Computed values

hexagonal Ti₂SiGe(010) surface (P6̄m2), 3.5 Å film / DFT (PBE) / calculated band gap: 0.0 eV
monoclinic Ge₂SSe (P2₁/m) / rev-vdW-DF2 / calculated band gap: 0.9 eV [experiment: Ge2SSe (alloy, Pnma): band gap 1.38 eV (polarised absorption and photoreflectance)]